{"formula": "Hf2Zr2NbS10", "sg": "P3m1, No. 156", "case": "1.5 GPa", "xc": "PBEsol+DMFT", "largest lasting magnetic moment of any d shell in the paramagnetic regime [Bohr magnetons]": 0.270, "max. instantaneous d moment [Bohr magnetons]": 1.690, "quasiparticle mass enhancement 1/Z": 1.194}
{"formula": "MgCu4P2", "sg": "R-3m, No. 166", "case": "+2% strain applied along the [11-20] axis", "xc": "BEEF-vdW", "calculated bandgap [eV]": 0.0}
{"formula": "Zr2TiPtSe8", "sg": "P2/m, No. 10", "case": "1 GPa", "xc": "HSE06+D3(BJ)", "remark": "doubtful", "calculated smallest valence-to-conduction band gap at the same k-point [eV]": 0.445}
{"formula": "Mo2RhNi", "sg": "Pmmn", "case": "+0.75% biaxial strain in the (001) plane", "xc": "PBEsol", "cell volume per atom [Å3/atom]": 14}
{"formula": "ordered IrCoSi0.75Ge0.25", "sg": "Pm, No. 6", "xc": "HSE06", "remark": "doubtful: it includes the strain energy of another functional's geometry", "heat of formation [eV atom⁻¹]": -0.5}
{"formula": "Mg4Pt3Cd", "sg": "P4/mmm, No. 123", "xc": "vdW-DF-cx", "remark": "doubtful: it includes the strain energy of another functional's geometry", "heat of formation [eV atom⁻¹]": -0.7}
{"formula": "BaZrO3", "sg": "I4/mcm", "case": "+4.5% shear strain between [100] and [001]", "xc": "WC", "energy difference ΔE with respect to the unstrained lattice [meV/atom]": 7.575, "shear stress σs [GPa]": 3.819}
{"formula": "Co6Sn5Al", "sg": "Cmmm, No. 65", "case": "collinear AFM, moments changing sign from one (001) plane to the next", "xc": "PBEsol", "calculated bandgap [eV]": 0.0}
{"formula": "Zr2Au4Mg3", "sg": "P-3m1, No. 164", "xc": "r2SCAN", "N(E) within ~0.2 eV of EF [states/eV per atom]": 0.455}
{"formula": "Fe2Rh5Si", "sg": "Pbam, No. 55", "xc": "MACE-MPA-0 (machine-learned potential)", "cell volume per atom [Å3/atom]": 14}
{"formula": "SbGaO3", "sg": "Cm, No. 8", "xc": "LDA", "calculated bandgap [eV]": 2.4}
{"formula": "AgGaSe2O8", "sg": "C2/m", "case": "+1.2% uniaxial strain along [001]", "xc": "r2SCAN", "remark": "doubtful", "directional harmonic mean hole mass ⟨1/mh*⟩⁻¹ [mₑ]": 4.356}
{"formula": "CuIn3Sb3", "sg": "Fmm2, No. 42", "xc": "PET-OMat-S (machine-learned potential)", "remark": "doubtful: it relaxed to a cell whose proportions differ from the given one's by over 8%; without LO-TO splitting", "highest phonon wavenumber at q = 0 (without LO–TO splitting) [cm^-1]": 104}
{"formula": "ordered Hf2.5Ti0.5Rh2", "sg": "P4/mmm, No. 123", "xc": "rSCAN", "calculated bandgap [eV]": 0.0}
{"formula": "CaAgAs", "sg": "P-62m", "xc": "WC", "cell volume per atom [Å3/atom]": 21, "measured": "volume = 21.32 Å³/atom (diffraction)"}
{"formula": "GaAl4N2P3", "sg": "R3m, No. 160", "case": "+1.6% (10-10) biaxial strain", "xc": "PET-MAD-S 1.6 (machine-learned potential)", "cell volume per atom [Å3/atom]": 17}
{"formula": "C4H4O2", "sg": "P-1, No. 2", "case": "4 GPa", "xc": "rVV10", "cell volume per atom [Å3/atom]": 8, "measured": "C4H4O2 (P-1) at ambient pressure: volume = 10.66 Å³/atom (190 K, diffraction)"}
{"formula": "GdAgAl4Ge2", "sg": "R-3m, No. 166", "xc": "SevenNet-l3i5 (machine-learned potential)", "remark": "without LO-TO splitting", "highest phonon wavenumber at q = 0 (without LO–TO splitting) [cm^-1]": 261}
{"formula": "alpha-Zn3P2", "sg": "P42/nmc", "case": "+2.4% uniaxial strain along [001]", "xc": "PBEsol", "energy difference ΔE with respect to the unstrained lattice [meV/atom]": 2.278, "stress along the uniaxial loading direction (positive for tension) [GPa]": 2.145}
{"formula": "CrOCl", "case": "sheet, -0.5% uniaxial strain in its plane, at right angles to a shortest lattice vector", "xc": "HSE06", "calculated bandgap [eV]": 3.4}
{"formula": "K2NaNF6", "sg": "Fm-3m, No. 225", "xc": "r²SCAN+D3(BJ)", "ε(0)": 22}
{"formula": "Cr3CP", "sg": "Cmcm, No. 63", "case": "collinear AFM, moments changing sign from one (100) plane to the next", "xc": "v2-sregTM", "magnetic moment [μB per atom]": 0.0}
{"formula": "TiSnPtSe6", "sg": "P3m1, No. 156", "xc": "vdW-DF3-opt1", "N(E) within ~0.2 eV of EF [states/eV per atom]": 0.210}
{"formula": "ordered Al2Si0.5Ge0.5S5", "sg": "P1, No. 1", "xc": "r2SCAN", "effective mass of electrons [mₑ]": 1.00}